Calculated properties

tetragonal Tl₆La₄TiTa₄O₂₁ in P4/m, No. 83 was studied in r2SCAN, where its energy of formation equals -2.7 eV/atom. Ca4SnTe5 in P21/m was studied in r2SCAN, where its energy of formation equals -1.5 eV/atom. Within r2SCAN, trigonal Na₂HfTeO₆ in P3̄1c, No. 163 is found to have an energy of formation of -2.2 eV/atom. cubic SmNi₄In in F4̄3m, No. 216 was studied in r2SCAN, where its energy of formation equals -0.3 eV/atom. orthorhombic FePtB in Cmcm, No. 63 was studied in r2SCAN, where its energy of formation equals -0.2 eV/atom. monoclinic RbSc₃O₅ in C2/m, No. 12 was studied in r²SCAN+rVV10, where its energy of formation equals -3.5 eV/atom. Within r2SCAN, monoclinic Ba₂Ir₃O₈ in C2/m, No. 12 is found to have an energy of formation of -1.6 eV/atom. Within r2SCAN, orthorhombic Fe₃GeSi₃ in Pmma, No. 51 is found to have an energy of formation of -0.2 eV/atom. C15 YbNi₂ was studied in r2SCAN, where its energy of formation equals -0.3 eV/atom. In the lab, it shows a formation enthalpy of -96.01 kJ/mol, or -0.3317 eV/atom (Knudsen effusion vapour pressures). Ba₄Ag₃Si₂₀ clathrate was studied in r2SCAN, where its energy of formation equals -0.2 eV/atom. monoclinic Ca₂Zr₄C₃O₃ in P2₁/m, No. 11 was studied in r2SCAN, where its energy of formation equals -2.1 eV/atom. Within r2SCAN, hexagonal BeSn₃O₇ in P6₃, No. 173 is found to have an energy of formation of -2.0 eV/atom. Within r2SCAN, tetragonal Cd₂SnGeN₄ in I4̄, No. 82 is found to have an energy of formation of 0.0 eV/atom. Within r2SCAN, tetragonal NbMo₂O₆ in P4₂/mnm, No. 136 is found to have an energy of formation of -2.3 eV/atom. tetragonal Sm₅Pt₂Pb in I4/mcm, No. 140 was studied in r2SCAN, where its energy of formation equals -0.9 eV/atom. Within r2SCAN, triclinic LiMg₆ScGa₈Al₈O₃₂ in P1, No. 1 is found to have an energy of formation of -2.8 eV/atom. Within r2SCAN, CaLaCu4 in P6/mmm is found to have an energy of formation of -0.1 eV/atom. trigonal Na₂Ca₁₁Mg₂₁Ga₂O₃₆ in P3̄m1, No. 164 was studied in PBE0, where its energy of formation equals -2.7 eV/atom. monoclinic BiZr₈Te₁₅ in C2/m, No. 12 was studied in r2SCAN, where its energy of formation equals -1.0 eV/atom. orthorhombic NaLa₄AgO₈ in Cmmm, No. 65 (without spin polarization) was studied in r2SCAN, where its energy of formation equals -2.9 eV/atom. Within r2SCAN, triclinic Th₁₃N₁₄ in P1̄, No. 2 is found to have an energy of formation of -1.7 eV/atom. Within r2SCAN, monoclinic Cr₈Ni₃Al in C2/m, No. 12 is found to have an energy of formation of -0.1 eV/atom. h-BN-type zinc monoxide in P6₃/mmc, No. 194 was studied in r2SCAN, where its energy of formation equals -1.6 eV/atom. When ZnO (wurtzite, P63mc) is measured, the formation enthalpy is -350.5 kJ/mol (298.15 K). monoclinic Hf₂TeSe₃ in C2/m, No. 12 was studied in r²SCAN+rVV10, where its energy of formation equals -1.4 eV/atom.